{"compound": "ZrAl₂CaO₆", "space_group": "P4/mmm, tetragonal", "method": "PBE", "ρ_calc [g/cm^3]": 4.669, "avg. NN distance rNN [Å]": 1.985, "unit-cell parameter a [Å]": 3.675, "lattice parameter c [Å]": 7.406, "⟨d⟩ from the Ca site to its 12 NNs [Å]": 2.708}
{"compound": "LaB2", "space_group": "I4/mmm", "method": "PBEsol", "remark": "without LO-TO splitting", "highest phonon wavenumber at q = 0 (without LO–TO splitting) [cm⁻¹]": 1070}
{"compound": "SnSiO4", "space_group": "P2", "system": "+1.6% biaxial strain in the (010) plane", "method": "PBEsol", "electron effective mass m* [mₑ]": 0.46}
{"compound": "CaPbSb₄O₁₂", "space_group": "P-31m, trigonal", "system": "+2% axial strain in the [1-100] direction", "method": "LDA", "calculated minimum direct band gap [eV]": 2.543}
{"compound": "defect chalcopyrite Ga₂HgS₄", "space_group": "I-4, tetragonal", "system": "uniaxial [001] strain of +2%, laterally clamped", "observed": "unstrained Ga2HgS4 (thiogallate, I-4): smallest direct gap 2.84 eV (300 K, optical)", "method": "HSE06@PBE", "calculated minimum direct band gap [eV]": 2.640}
{"compound": "NbAlO₄", "space_group": "P-4m2, tetragonal", "method": "PBEsol", "remark": "doubtful", "direction-averaged hole mass mh (harmonic mean) [mₑ]": 1.022}
{"compound": "MnBi2Se2Te2", "space_group": "R3m", "system": "+1% biaxial strain in the (0001) plane", "method": "LDA", "largest atomic spin magnetic moment [μ_B]": 4.642}
{"compound": "Sn₂In₃", "space_group": "Fmmm, orthorhombic", "method": "LDA", "density of states within about 0.2 eV of the Fermi energy [states/eV per atom]": 0.493}
{"compound": "Ag₃Pd", "space_group": "Cmmm, orthorhombic", "method": "PBE", "softest optical mode frequency at q = 0 (negative if unstable) [cm⁻¹]": 73.10}
{"compound": "WMoS2Te2", "system": "sheet, +1.2% biaxial strain in its plane", "method": "HSE06@PBE", "VBM depth below vacuum [eV]": 5.21}
{"compound": "ordered ZnTe₀.₇₅Se₀.₂₅", "space_group": "P-43m, cubic", "method": "LDA", "elastic constant C44 [GPa]": 36.39, "isotropic Poisson ratio (VRH)": 0.298, "speed of sound (longitudinal, polycrystalline) [km/s]": 4.054, "aggregate shear-wave velocity VS [km/s]": 2.174, "elastic-constant Debye temperature TD [K]": 244.3}
{"compound": "ScCo3P2", "space_group": "P6/mmm", "method": "PET-OMat-S (machine-learned potential)", "softest optical mode frequency at q = 0 (negative if unstable) [cm⁻¹]": 109.3}
{"compound": "TlCsClF₂", "space_group": "Imm2, orthorhombic", "method": "PET-MAD-S 1.6 (machine-learned potential)", "heat of formation [eV per atom]": -2.16}
{"compound": "Hf₂LaNaO₆", "space_group": "Amm2, orthorhombic", "method": "PBE", "electron effective mass m* [mₑ]": 1.00}
{"compound": "PbSnPt₅", "space_group": "P4/mmm, tetragonal", "method": "vdW-DF-cx", "average volume per atom [Å³/atom]": 18.2}
{"compound": "ordered HgSe₀.₂Te₀.₈", "space_group": "Cm, monoclinic", "system": "+0.5% biaxial strain parallel to (001)", "method": "Stillinger-Weber (force field)", "E_strain [meV atom⁻¹]": 0.273, "avg. in-plane stress (+ = tension) [GPa]": 0.277}
{"compound": "SnHf₃O₈", "space_group": "Amm2, orthorhombic", "method": "HSEsol", "calculated Eg [eV]": 4.53}
{"compound": "MoTiSi₂", "space_group": "Pmm2, orthorhombic", "system": "-0.75% biaxial strain parallel to (001)", "method": "r2SCAN", "unit-cell parameter a [Å]": 3.093, "lattice constant b [Å]": 3.973, "lattice parameter c [Å]": 4.695, "ρ_calc [g/cm^3]": 5.756, "avg. NN distance rNN [Å]": 2.598, "shortest Mo nearest-neighbour distance [Å]": 2.594}
{"compound": "Cd₄MgSe₂Te₃", "space_group": "I-4m2, tetragonal", "system": "uniaxial [110] strain of +1.5%, laterally clamped", "method": "PBEsol", "avg. NN distance rNN [Å]": 2.724, "shortest Mg nearest-neighbour distance [Å]": 2.609, "maximum distance from Mg to its first-shell neighbors [Å]": 2.609}
{"compound": "Zr₂Hf₂C₃N", "space_group": "R3m, rhombohedral", "method": "LDA", "remark": "doubtful: it includes the strain energy of another functional's geometry", "heat of formation [eV per atom]": -1.40}
{"compound": "ordered InAs₀.₅Sb₀.₅", "space_group": "P-4m2, tetragonal", "method": "PBEsol", "compression modulus [GPa]": 49}
{"compound": "thortveitite-type Y₂Si₂O₇", "system": "+2% axial strain in the [001] direction", "method": "r2SCAN", "electron effective mass m* [mₑ]": 0.53}
{"compound": "Ru₂Zr₂AsP", "space_group": "P-6, hexagonal", "method": "LDA", "ρ_calc [g/cm^3]": 8.895, "avg. NN distance rNN [Å]": 2.526, "unit-cell parameter a [Å]": 6.409, "lattice parameter c [Å]": 7.721, "⟨d⟩ from the Zr site to its 15 NNs [Å]": 2.984}
{"compound": "AuBiH4", "space_group": "Cmmm", "method": "r2SCAN+D3(BJ)", "heat of formation [eV per atom]": 0.48}
{"compound": "LuPd2", "space_group": "I4/mmm", "system": "on the lattice of LuAg2", "method": "TPSS", "remark": "doubtful", "average Fermi velocity [10⁵ m/s]": 4.191}
{"compound": "ScNi", "space_group": "Pm-3m, cubic", "system": "+3% biaxial strain parallel to (001)", "method": "r2SCAN", "remark": "doubtful: the k-mesh, or the interpolation on it, may be too coarse", "density of states within about 0.2 eV of the Fermi energy [states/eV per atom]": 0.662}
{"compound": "Hf2NbCN2", "space_group": "Imm2", "method": "PET-OMAD-S (machine-learned potential)", "softest optical mode frequency at q = 0 (negative if unstable) [cm⁻¹]": 127.0}
{"compound": "Cd₂AsCl", "space_group": "R3m, rhombohedral", "method": "WC", "softest optical mode frequency at q = 0 (negative if unstable) [cm⁻¹]": 22.08}
{"compound": "Al₄CuRu", "space_group": "P4/mmm, tetragonal", "system": "-0.75% biaxial strain parallel to (110)", "method": "PBEsol", "unit-cell parameter a [Å]": 4.272, "lattice parameter c [Å]": 5.350, "ρ_calc [g/cm^3]": 4.635, "avg. NN distance rNN [Å]": 2.513, "shortest Ru nearest-neighbour distance [Å]": 2.510, "maximum distance from Ru to its first-shell neighbors [Å]": 2.675}
{"compound": "ordered Hf₀.₄Zr₀.₆Se₂", "space_group": "R-3m, rhombohedral", "method": "MACE-MPA-0 (machine-learned potential)", "heat of formation [eV per atom]": -1.09}
{"compound": "Sn₄Pt", "space_group": "Ccce, orthorhombic", "method": "TPSS", "density of states within about 0.2 eV of the Fermi energy [states/eV per atom]": 0.336}
{"compound": "vacancy-ordered double perovskite SnRb₂Cl₆", "observed": "optical gap 4.42 eV (powder, diffuse reflectance)", "method": "GW (G₀W₀@PBE)", "calculated minimum direct band gap [eV]": 5.027}